Calculated properties

KAs4O6I (P6/mmm)
functional: HSE06@PBE
computed smallest direct gap: 3.876 eV

Mg3AsH3 (Pm-3m)
functional: TASK
computed smallest direct gap: 4.627 eV

monoclinic indium germanate, +5.4% shear strain between [100] and [010]
functional: HSE06@PBE
computed smallest direct gap: 3.732 eV
experimental value: unstrained In2Ge2O7 (C2/m): band gap 4.43 eV

ZrSi2N4 (Cc)
functional: HSE06@PBE
computed smallest direct gap: 3.255 eV

NiO2 (nickel dioxide), 2D sheet, +1.5% biaxial strain in its plane
functional: DFT-HSE06
remark: doubtful: the step to a band edge, which was taken from another method's bands, may not hold here
computed smallest direct gap: 3.034 eV

vacancy-ordered double perovskite cesium hexachlorostannate(IV), at 1 GPa
functional: DFT-r2SCAN
computed smallest direct gap: 3.090 eV
experimental value: Cs2SnCl6 (cubic vacancy-ordered double perovskite, Fm-3m) at ambient pressure: optical gap 3.97 eV (powder, UV-visible reflectance/absorption)

rock-salt rubidium bromide (Fm-3m)
functional: B3LYP
computed smallest direct gap: 5.918 eV
experimental value: band gap 7.2 eV (NaCl structure)

ordered GaP0.2As0.8 (R3m)
functional: DFT-HSE06
computed smallest direct gap: 1.593 eV
experimental value: GaP0.2As0.8 (alloy, F-43m): band gap 1.65 eV (300 K, direct, electroreflectance)

YTaO4 (yttrium tantalate) (C2/m), on the lattice of ScTaO4
functional: DFT-PBEsol
computed smallest direct gap: 4.279 eV
experimental value: unstrained YTaO4 (C2/c): optical gap 5.0 eV (single crystal, absorption edge from Tauc plots of polarized transmittance)

Zn2SnSiO6 (R3), +1% biaxial strain in the (0001) plane
functional: optB88-vdW
computed smallest direct gap: 2.160 eV

Sc2GaN3 (P-3m1), on the lattice of Sc2InN3
functional: PW91
computed smallest direct gap: 1.988 eV

Sb2Se3 (antimony(III) selenide), 2D sheet, +1% biaxial strain in its plane
functional: DFT-HSE06
computed smallest direct gap: 1.304 eV